Q: What does HSE06 give for YInI4 [C2/m, #12]?
A: The calculated band gap is 1.8 eV.

Task: estimate the r2SCAN+rVV10 result for AuAlS2 [P2/c, #13].
Answer: calculated smallest direct gap 1.615 eV

Task: estimate the r2SCAN result for BaSrPF [P4/nmm, #129].
Answer: volume 28 Å³/atom

Q: What does MACE-MPA-0 (machine-learned potential) give for HfZrMo2Ge2 [I4mm]?
A: The volume is 18 Å³/atom.

Q: What does HSE06 give for VNiIrPt [Pmmm, #47] (remark: doubtful; without LO-TO splitting)?
A: The highest zone-center phonon is 251 cm-1.

Measurements on Bi2Te3 (tetradymite, R-3m) at ambient pressure find a highest zone-centre phonon of 134 cm⁻¹ (Raman spectroscopy).
Task: estimate the r2SCAN+D3(BJ) result for rhombohedral Bi2Te3 [R-3m] (at 3 GPa) (remark: without LO-TO splitting).
Answer: highest zone-center phonon 152 cm-1

Task: estimate the r2SCAN result for LiThNSe [R-3m, #166].
Answer: lattice constant a 4.076 Å, lattice constant c 31.92 Å, density 7.201 g/cm³ and mean distance to the nearest neighbour 2.428 Å

Q: What does PBEsol give for CaLuS2 [P4/mmm, #123] (remark: without LO-TO splitting)?
A: The highest zone-center phonon is 333 cm-1.

Q: What does revPBE0 give for In2GeS [I-42d]?
A: The volume is 28 Å³/atom.

Task: estimate the PBEsol result for NaAlHf2O6 [R3] (remark: doubtful).
Answer: hole mass (harmonic mean over directions) 3.234 m_e

Q: What does PET-OMat-S (machine-learned potential) give for Hf2BTe [R-3m, #166]?
A: The elastic constant C44 is 87.69 GPa, the Poisson's ratio (Hill average) is 0.227, the longitudinal speed of sound in a polycrystal is 4.590 km/s, the transverse speed of sound in a polycrystal is 2.727 km/s and the elastic Debye temperature is 337.4 K.

Task: estimate the PBEsol result for Ti2Se [P63/mmc, #194] (-2.4% biaxial strain parallel to (0001)).
Answer: lowest optical phonon at the zone centre (negative if imaginary) 96.66 cm⁻¹

Q: What does PET-OMat-S (machine-learned potential) give for AlB5P5As [Pm] (+2% uniaxial strain along [010]) (remark: without LO-TO splitting)?
A: The highest zone-center phonon is 742 cm-1.

Q: What does LDA give for GaAl2BN4 [I-4] (at 3 GPa)?
A: The volume is 9 Å³/atom.

Task: estimate the MACE-MPA-0 (machine-learned potential) result for Mg2AuCu [Fm-3m, #225].
Answer: bulk modulus 72 GPa

Q: What does PET-OMat-S (machine-learned potential) give for NbZr3Ti2N6 [P-3m1, #164]?
A: The shear modulus (Hill average) is 129.5 GPa, the Young's modulus (Hill average) is 331.9 GPa, the elastic constant C11 is 407.7 GPa, the elastic constant C12 is 153.3 GPa, the elastic constant C13 is 191.0 GPa and the elastic constant C33 is 393.9 GPa.